First-principles data

As measured, unstrained RbBr (NaCl structure, Fm-3m) has a band gap of 7.2 eV. PBE0@PBE gives rock-salt RbBr (Fm$\bar{3}$m) ((001) plane strained biaxially by +1%) a computed smallest direct gap of 6.201 eV.

WC gives Cu$_{2}$GaScO$_{4}$ (P$\bar{3}$m1) a computed VBM–CBM gap of 1.02 eV.

In experiments on TaCo2 (Fd-3m), the volume is 12.59 Å³/atom (diffraction). PBE gives C14 TaCo$_{2}$ (spin-paired calculation) an atomic volume of 12.6 Å3/atom.

PBE gives In2ZnSnO4 (P-3m1) an enthalpy of formation of -1.03 eV/atom.

PBEsol gives YSc$_{2}$InN$_{4}$ (I$\bar{4}$m2) a single-crystal elastic constant C13 of 113.3 GPa, a single-crystal elastic constant C33 of 343.8 GPa, a single-crystal elastic constant C44 of 134.2 GPa, a ν$_{VRH}$ of 0.227, an aggregate compressional wave velocity V$_{P}$ of 7.787 km s⁻¹ and an aggregate shear-wave velocity V$_{S}$ of 4.630 km s⁻¹.

LAK gives In$_{2}$Al$_{4}$N$_{3}$Sb$_{3}$ (P3m1) (external pressure of 6 GPa) a density of states N(E) averaged over approximately E$_{F}$ ± 0.4 eV of 0.239 states/eV per atom.

MEAM (force field) gives TiCo (Pm$\bar{3}$m) ((001)-plane biaxial strain: +1.5%, cell clamped out of plane) (remark: without LO-TO splitting) a maximum zone-center phonon frequency (no LO-TO splitting) of 301 cm-1.

PBEsol gives Sr$_{2}$ZrSnO$_{6}$ (Fm$\bar{3}$m) a computed VBM–CBM gap of 4.21 eV.

EAM (force field) predicts that Cu$_{15}$Al$_{4}$ (P4/mmm) ((001) plane strained biaxially by -3%) has a ΔE vs. the undeformed cell of 9.911 meV/atom and a half-trace of the in-plane stress tensor (compression negative) of -4.732 GPa.

PET-MAD-S 1.6 (machine-learned potential) gives InCuSn (I4/mmm) an enthalpy of formation of 0.07 eV/atom.

optB86b-vdW gives Cs3LiGe4 (Pnma) (remark: doubtful: it includes the strain energy of another functional's geometry) an enthalpy of formation of -0.34 eV/atom.

PBE predicts that SnGe$_{6}$SeTe$_{6}$ (Cm) (+1.5% [100] uniaxial strain) has a hole effective mass (harmonic mean over directions) of 0.222 m_0.